At the r2SCAN meta-GGA level, NbRh7 (Fm-3m) shows a DOS within ~0.2 eV of EF of 0.979 states/eV per atom. At the HSE06 hybrid DFT level, C₄Si₃Ti (Amm2) (remark: doubtful: it includes the strain energy of another functional's geometry) shows a formation energy from the elements of -0.19 eV atom⁻¹. According to rVV10, B₄CCl₆O (R3m) has a calculated VBM–CBM gap of 3.92 eV. Measurements on unstrained ZnTe (cubic, F-43m) find a band gap of 2.25 eV (300 K). At the DFT-LDA level, zinc telluride (ZnTe) (P6₄22) ((11-20) plane strained biaxially by -3.6%) (remark: doubtful: the gap is so narrow that the bands may be crossed or inverted) shows a calculated minimum direct band gap of 0.125 eV. According to DFT (PBEsol), TiCoSi (Pnma) (-2% uniaxial strain along [100]) has a 589 nm reflectivity of 56.59 %, a refractive index n (λ = 589 nm) of 3.566, an imaginary refractive index (589 nm) of 3.466, a refractive index n (λ = 193 nm) of 1.696 and an imaginary refractive index (193 nm) of 1.849. Experimentally, unstrained SiO2 (phase not stated) has a static permittivity of 3.9. According to DFT (PBEsol), silica (SiO₂) (P4₂/mnm) (lattice fixed to that of GeO₂) has a static dielectric constant ε0 of 28.9. When SiC (P63mc) is measured, the volume is 10.34 Å³/atom (diffraction). According to MACE-MPA-0 (machine-learned potential), 2H-silicon carbide has a V/N of 10.6 Å³ per atom. At the HSE06 hybrid DFT level, MoNb₂Si₂ (P4/mbm) shows a DOS within ~0.2 eV of EF of 0.433 states/eV per atom, a Hill-averaged shear modulus GH of 138.0 GPa, a polycrystalline Young's modulus (Hill) of 344.0 GPa, a stiffness matrix element C11 of 417.2 GPa, a stiffness matrix element C12 of 144.6 GPa and a stiffness matrix element C13 of 149.4 GPa. At the HSE06 hybrid DFT level, Cr₂S₆Ti (C2/m) (under uniaxial strain of -1.5% in the [010] direction) shows a calculated VBM–CBM gap of 0.00 eV. At the r2SCAN meta-GGA level, Fe₆GaTa (P4/mmm) (under uniaxial strain of +3% in the [001] direction, other dimensions fixed) shows a total magnetic moment per atom of 1.56 μ_B/atom. According to r2SCAN meta-GGA, MnP-type iridium monosilicide (under uniaxial strain of +3% in the [010] direction) has a DOS within ~0.2 eV of EF of 0.471 states/eV per atom, an E(ε) − E(0) of 3.895 meV/atom and a uniaxial stress (+ tensile, − compressive) of 2.495 GPa. According to DFT (PBEsol), A15 Cr3Rh (Pm-3n) (+4.5% shear strain between [110] and [001]) has a DOS within ~0.2 eV of EF of 1.598 states/eV per atom, an E(ε) − E(0) of 6.160 meV/atom and a shearing stress (τ) of 3.547 GPa. According to HSE12, BrHOSr (P6₃mc) has a calculated VBM–CBM gap of 6.16 eV. According to DFT (PBEsol), AsCaNa (F-43m) (lattice fixed to that of NaCaP) has a 50th-percentile optical transition energy of 4.066 eV. At the vdW-DF-cx level, HfPt₃Se₅Te₃ (P3m1) (remark: doubtful: it includes the strain energy of another functional's geometry) shows a formation energy from the elements of -0.42 eV atom⁻¹. Experimentally, V2O5 (orthorhombic layered (Pmmn)) has an optical gap of 2.3 eV (single crystal, 300 K, transmission EELS). According to HSE06+D3(BJ), V2O5 (P-1) has a calculated VBM–CBM gap of 3.56 eV. At the MACE-MPA-0 (machine-learned potential) level, BaIr₂Tl₅ (Immm) shows a formation energy from the elements of 0.05 eV atom⁻¹. According to HSE06 hybrid DFT, Bi₂CdSn₂ (I4/mmm) has a V/N of 30.1 Å³ per atom. At the SevenNet-l3i5 (machine-learned potential) level, BiCaPd₆ (Amm2) shows a bulk elastic modulus of 119 GPa. According to MS-B86bl, TaPtSe4 (P-3m1) (P-3m1 order with 50% unlike pairs) (remark: doubtful: it includes the strain energy of another functional's geometry) has a formation energy from the elements of -0.42 eV atom⁻¹. At the PET-MAD-S 1.6+D3(BJ) (machine-learned potential) level, Li4Ga2Al2Se3S5 (P1) shows a bulk elastic modulus of 46 GPa. According to PET-MAD-S 1.6 (machine-learned potential), Ag₂Ca₃Ga (P4/mmm) has a formation energy from the elements of -0.36 eV atom⁻¹. According to DFT-LDA, FeGeMnRh (F-43m) ((111) plane strained biaxially by -2.4%) has a total magnetic moment per atom of 1.01 μ_B/atom. At the r2SCAN+rVV10 level, Lu₃Ni₂Pd (P4/mmm) ((100) plane strained biaxially by -1%) shows a DOS within ~0.2 eV of EF of 0.557 states/eV per atom, an E(ε) − E(0) of 1.923 meV/atom and a mean in-plane normal stress in the tension-positive convention of -1.772 GPa.